Calculated properties

- PbGeAs₂ in I4̄2d, at 2 GPa: DFT-HSE06 calculated E_gap 0.2 eV
- Cs₄KCuO₂Te in P4/mmm, lattice parameters set to Cs₄KCuO₂Se values: evGW0@r2SCAN calculated E_gap 2.0 eV
- Hf₃Sc₃Ru₄Ir₂ in P4/mmm: HSEsol calculated E_gap 0.0 eV
- YFeC2 in Cc: TASK calculated E_gap 0.0 eV
- Ti5Ru3 in P4/mmm, +0.8% biaxial strain in the (100) plane: HSE12s calculated E_gap 0.0 eV
- TiIrSi in Pnma: rev-vdW-DF2 calculated E_gap 0.0 eV
- Ti₅Pt₃Ni₂Ge₅ in C2, at 5 GPa: GW (G0W0@r2SCAN) calculated E_gap 1.1 eV
- θ-TaN in P6̄m2, strained +2.25% in shear between [11̄00] and [112̄0]: SG4 calculated E_gap 0.0 eV; vs observed: unstrained TaN (ε, hexagonal, P-62m): band gap 0 eV (a metal, no gap)
- PbF₄ in I4̄3m, at 2 GPa: M11 calculated E_gap 6.6 eV
- Sn3Cd3SSe5 in P3m1: HSE12s calculated E_gap 0.8 eV
- orthorhombic perovskite KNbO₃: AM05 calculated E_gap 2.0 eV
- Cr2B in I4/mcm, +2% uniaxial strain along [001]: DFT-r2SCAN calculated E_gap 0.0 eV; vs observed: unstrained Cr2B (tetragonal, I4/mcm): band gap 0 eV (metallic, no gap)
- CdSiCl₆ in R3̄: evGW0@r2SCAN calculated E_gap 4.9 eV
- C₂N₂S₃ in Pnma, at 6 GPa: evGW0@r2SCAN calculated E_gap 4.3 eV
- Na₂LiRhH₆ in P3̄m1: DFT-r2SCAN calculated E_gap 3.3 eV
- RbCdCl₂Br in P4/mmm, +2% strain along [001], no Poisson relaxation: DFT-HSE06 calculated E_gap 2.6 eV
- Cu2CdSiSe4 in I-42m, on the lattice of Cu2CdGeSe4: rSCAN calculated E_gap 0.6 eV
- rhombohedral AgBiSe2 in R-3m, at 1.5 GPa: DFT (LDA) (remark: doubtful: the gap is so narrow that the bands may be crossed or inverted) calculated E_gap 0.1 eV; vs observed: AgBiSe2 (P-3m1) at ambient pressure: band gap 0.6 eV (at an unstated temperature)
- Ca3SiN3 in R-3, on the lattice of Sr3SiN3: DFT-HSE06 calculated E_gap 1.2 eV
- ordered HfGe₀.₅Si₀.₅O₄ in P4̄m2, ε_biax = +1% in the (001) plane: GW (G0W0@PBEsol) calculated E_gap 4.9 eV
- ordered CsEuAs₀.₅Sb₀.₅ in P4mm: DFT-PBEsol calculated E_gap 0.0 eV
- Mg₅BeS₃Se₃ in P3m1: DFT-r2SCAN calculated E_gap 3.5 eV
- NbMo2Pt2Al4 in C222, at 4 GPa: HSE03 calculated E_gap 0.0 eV
- C₆H₆N₂O₂Te in P1̄, at 2 GPa: HSE06+D3(BJ) calculated E_gap 2.9 eV